Calculated properties

Within DFT-PBE, WTiC₂ (space group R-3m) is found to have a lattice parameter a of 3.069 Å, a c of 15.12 Å, a density of 10.32 g/cm3 and a ⟨d_NN⟩ of 2.172 Å.
Within DFT-PBEsol, TiMoSi4 (space group Amm2) is found to have a lattice parameter a of 3.574 Å, a cell length b of 3.454 Å, a c of 13.46 Å, a density of 5.120 g/cm3, a ⟨d_NN⟩ of 2.488 Å and a shortest center-to-vertex distance in the Si coordination polyhedron of 2.414 Å.
D022 titanium trialuminide (space group I4/mmm) ((001) in-plane biaxial strain of +1.5%) was studied in DFT-PBEsol, where its lattice parameter a equals 3.878 Å, its c equals 8.498 Å, its density equals 3.348 g/cm3, its ⟨d_NN⟩ equals 2.742 Å, its shortest center-to-vertex distance in the Al coordination polyhedron equals 2.742 Å and its maximum first-shell bond length around aluminum equals 2.876 Å. Experimentally, unstrained TiAl3 (tetragonal, I4/mmm) has a = 3.849 Å. Experimentally, unstrained TiAl3 (I4/mmm) has a density of 3.3 g/cm³.
ZnSiN2 (space group R3m) (+1% biaxial strain in the (0001) plane) was studied in DFT-PBE, where its lattice parameter a equals 3.116 Å, its c equals 15.62 Å, its density equals 4.607 g/cm3, its ⟨d_NN⟩ equals 1.797 Å, its shortest center-to-vertex distance in the Si coordination polyhedron equals 1.661 Å and its maximum first-shell bond length around silicon equals 1.661 Å.
Ni₄B₃ (space group C2/c) ((001) in-plane biaxial strain of +1%) was studied in DFT (LDA), where its lattice parameter a equals 6.324 Å, its cell length b equals 4.836 Å, its c equals 7.643 Å, its density equals 7.765 g/cm3, its ⟨d_NN⟩ equals 1.955 Å and its shortest center-to-vertex distance in the Ni coordination polyhedron equals 2.013 Å. In experiments on Ni4B3 (C2/c), a = 6.428, b = 4.88, c = 7.819 Å (crystal structure refinement, on the paper's own axes). In experiments on unstrained Ni4B3 (monoclinic, C2/c), the density is 7.43 g/cm³ (theoretical density).
copper aluminium ditelluride (space group P3m1) was studied in DFT-PBEsol, where its lattice parameter a equals 4.236 Å, its c equals 6.964 Å, its density equals 5.305 g/cm3, its ⟨d_NN⟩ equals 2.550 Å, its shortest center-to-vertex distance in the Te coordination polyhedron equals 2.518 Å and its maximum first-shell bond length around tellurium equals 2.724 Å. When CuAlTe2 (chalcopyrite, I-42d) is measured, the density is 5.5 g/cm³.
Within DFT-PBE, Sn3Si (space group P3m1) (-1% biaxial strain in the (0001) plane) is found to have a lattice parameter a of 4.430 Å, a c of 22.29 Å, a density of 5.051 g/cm3, a ⟨d_NN⟩ of 2.697 Å, a shortest center-to-vertex distance in the Si coordination polyhedron of 2.632 Å and a maximum first-shell bond length around silicon of 2.685 Å.
Within DFT-PBEsol, GeSi₂C₂Sn (space group Imm2) is found to have a lattice parameter a of 3.204 Å, a cell length b of 3.557 Å, a c of 15.74 Å, a density of 5.027 g/cm3 and a ⟨d_NN⟩ of 2.019 Å.
Within DFT-PBEsol, CdCoF₄ (space group Cmmm) is found to have a lattice parameter a of 6.919 Å, a cell length b of 6.935 Å, a c of 3.318 Å, a density of 5.160 g/cm3, a ⟨d_NN⟩ of 2.055 Å and a shortest center-to-vertex distance in the Co coordination polyhedron of 1.985 Å.
GaS (space group R3m) was studied in PBE+D3(BJ), where its lattice parameter a equals 3.588 Å, its c equals 23.02 Å, its density equals 3.950 g/cm3, its ⟨d_NN⟩ equals 2.341 Å, its shortest center-to-vertex distance in the S coordination polyhedron equals 2.340 Å and its maximum first-shell bond length around sulfur equals 2.341 Å. In experiments on it, a = 3.601, c = 23.38 Å (3-layer polytype, powder, X-ray diffraction). In experiments on GaS (hexagonal, P63/mmc), the density is 3.75 g/cm³.
Within DFT-PBEsol, In₄Al₂As₃Sb₃ (space group P3m1) is found to have a lattice parameter a of 4.377 Å, a c of 21.41 Å, a density of 5.157 g/cm3, a ⟨d_NN⟩ of 2.630 Å, a shortest center-to-vertex distance in the Sb coordination polyhedron of 2.662 Å and a maximum first-shell bond length around antimony of 2.833 Å.
Within DFT-PBE, Ga₅NP₂As₂ (space group R3m) is found to have a lattice parameter a of 3.849 Å, a c of 47.11 Å, a density of 4.735 g/cm3 and a ⟨d_NN⟩ of 2.290 Å.
Within DFT-PBEsol, CdZnSe₂ (space group P6₃mc) is found to have a lattice parameter a of 4.130 Å, a c of 13.67 Å, a density of 5.523 g/cm3, a ⟨d_NN⟩ of 2.493 Å, a shortest center-to-vertex distance in the Se coordination polyhedron of 2.440 Å and a maximum first-shell bond length around selenium of 2.624 Å.
Within DFT-PBEsol, MgZn₂O₃ (space group C2) is found to have a lattice parameter a of 10.23 Å, a cell length b of 4.560 Å, a c of 6.441 Å, a density of 4.744 g/cm3, a ⟨d_NN⟩ of 1.970 Å and a ∠(a, c) of the conventional cell of 108.8 degrees.
Within DFT-PBEsol, HgZnSe₂ (space group P3m1) is found to have a lattice parameter a of 4.142 Å, a c of 6.881 Å, a density of 6.885 g/cm3 and a ⟨d_NN⟩ of 2.501 Å.
Within DFT-r2SCAN, HfZrTi2O8 (space group C222) (-2% biaxial strain in the (100) plane) is found to have a lattice parameter a of 5.636 Å, a cell length b of 9.912 Å, a c of 5.396 Å, a density of 5.436 g/cm3, a ⟨d_NN⟩ of 1.974 Å and a shortest center-to-vertex distance in the Zr coordination polyhedron of 2.030 Å.
Within DFT-PBEsol, MnCo₃PbGa₃ (space group R3) ((0001) in-plane biaxial strain of +1%) is found to have a lattice parameter a of 6.825 Å, a c of 8.306 Å, a density of 9.635 g/cm3, a ⟨d_NN⟩ of 2.443 Å, a shortest center-to-vertex distance in the Pb coordination polyhedron of 2.595 Å and a maximum first-shell bond length around lead of 3.142 Å.
CuMn₂AsSe₄ (space group Cm) ((001) in-plane biaxial strain of -1%) was studied in DFT-PBEsol, where its lattice parameter a equals 13.75 Å, its cell length b equals 3.990 Å, its c equals 6.522 Å, its density equals 5.251 g/cm3, its ⟨d_NN⟩ equals 2.401 Å and its shortest center-to-vertex distance in the Mn coordination polyhedron equals 2.403 Å.
Within DFT-PBEsol, orthorhombic calcium dibromide (-1% strain applied along the [010] axis) is found to have a lattice parameter a of 6.544 Å, a cell length b of 6.782 Å, a c of 4.311 Å, a density of 3.469 g/cm3, a ⟨d_NN⟩ of 2.871 Å and a shortest center-to-vertex distance in the Ca coordination polyhedron of 2.871 Å. Measurements on CaBr2 (Pnnm) find a = 6.584, b = 6.871, c = 4.342 Å (diffraction, on the paper's own axes). Measurements on unstrained CaBr2 (Pnnm) find a density of 3.353 g/cm³ (given as specific gravity).
Within DFT-PBE, CuFeCoAu (space group Pmm2) ((001) in-plane biaxial strain of +1.6%) is found to have a lattice parameter a of 3.031 Å, a cell length b of 3.074 Å, a c of 5.798 Å, a density of 11.54 g/cm3, a ⟨d_NN⟩ of 2.537 Å and a shortest center-to-vertex distance in the Au coordination polyhedron of 2.674 Å.
Within DFT-PBE, ReMn5Pt2 (space group P4/mmm) (+3% biaxial strain in the (001) plane) is found to have a lattice parameter a of 3.888 Å, a c of 7.249 Å, a density of 12.89 g/cm3, a ⟨d_NN⟩ of 2.648 Å, a shortest center-to-vertex distance in the Pt coordination polyhedron of 2.638 Å and a maximum first-shell bond length around platinum of 2.750 Å.
Y₂InGaO₆ (space group P-6m2) (P = 4 GPa) was studied in DFT-PBEsol, where its lattice parameter a equals 3.562 Å, its c equals 11.70 Å, its density equals 5.919 g/cm3, its ⟨d_NN⟩ equals 2.043 Å, its shortest center-to-vertex distance in the In coordination polyhedron equals 2.057 Å and its maximum first-shell bond length around indium equals 2.103 Å.
Within DFT-PBEsol, MnCo₃Ni (space group R3m) is found to have a lattice parameter a of 2.436 Å, a c of 29.99 Å, a density of 9.389 g/cm3, a ⟨d_NN⟩ of 2.411 Å, a shortest center-to-vertex distance in the Co coordination polyhedron of 2.394 Å and a maximum first-shell bond length around cobalt of 2.478 Å.
Mg3Al2N4 (space group C2/c) was studied in DFT-r2SCAN, where its lattice parameter a equals 9.878 Å, its cell length b equals 7.230 Å, its c equals 5.435 Å, its density equals 3.129 g/cm3, its ⟨d_NN⟩ equals 1.971 Å and its ∠(a, c) of the conventional cell equals 90.19 degrees. In experiments on Mg3Al2N4 (hexagonal), the density is 3.05 g/cm³.
beta-InSe (space group P63/mmc) was studied in PBE+D3(BJ), where its lattice parameter a equals 4.033 Å, its c equals 16.77 Å, its density equals 5.447 g/cm3 and its ⟨d_NN⟩ equals 2.661 Å. As measured, it has a = 4, c = 16.62 Å (powder, X-ray diffraction) and a density of 5.55 g/cm³ (hexagonal).
Within DFT-r2SCAN, ScGa4Al3N8 (space group Pm) (-2% uniaxial strain along [100]) is found to have a lattice parameter a of 5.416 Å, a cell length b of 3.213 Å, a c of 10.39 Å, a density of 4.747 g/cm3, a ⟨d_NN⟩ of 1.916 Å and a shortest center-to-vertex distance in the Sc coordination polyhedron of 2.011 Å.
Zn₂CrMn₂O₈ (space group Pmn2₁) was studied in PBE+U, where its lattice parameter a equals 5.834 Å, its cell length b equals 5.059 Å and its c equals 9.455 Å.
Hg₂STe (space group P4/nmm) (P = 3 GPa) was studied in DFT-PBEsol, where its lattice parameter a equals 4.054 Å, its c equals 11.27 Å, its density equals 10.05 g/cm3, its ⟨d_NN⟩ equals 2.663 Å and its closest interatomic contact involving mercury equals 2.520 Å.
TiSiC₂ (space group P3m1) (+1% strain applied along the [0001] axis) was studied in DFT-PBEsol, where its lattice parameter a equals 3.232 Å, its c equals 5.108 Å, its density equals 3.594 g/cm3, its ⟨d_NN⟩ equals 1.916 Å, its shortest center-to-vertex distance in the C coordination polyhedron equals 1.885 Å and its maximum first-shell bond length around carbon equals 2.112 Å.
Within DFT-PBE, Ti₄ZnGeC₂ (space group P-6m2) is found to have a lattice parameter a of 3.075 Å, a c of 13.35 Å, a density of 5.371 g/cm3, a ⟨d_NN⟩ of 2.289 Å, a shortest center-to-vertex distance in the C coordination polyhedron of 2.107 Å and a maximum first-shell bond length around carbon of 2.121 Å.
Within DFT-PBEsol, Pd₃Ni₃GeSi₂ (space group Pm) (-3% strain applied along the [100] axis) is found to have a lattice parameter a of 6.023 Å, a cell length b of 3.461 Å, a c of 6.181 Å, a density of 9.094 g/cm3, a ⟨d_NN⟩ of 2.332 Å and a shortest center-to-vertex distance in the Ni coordination polyhedron of 2.272 Å.
Within DFT-PBE, Eu₂SSe (space group R-3m) is found to have a lattice parameter a of 4.216 Å, a c of 20.70 Å, a density of 6.489 g/cm3 and a ⟨d_NN⟩ of 2.963 Å.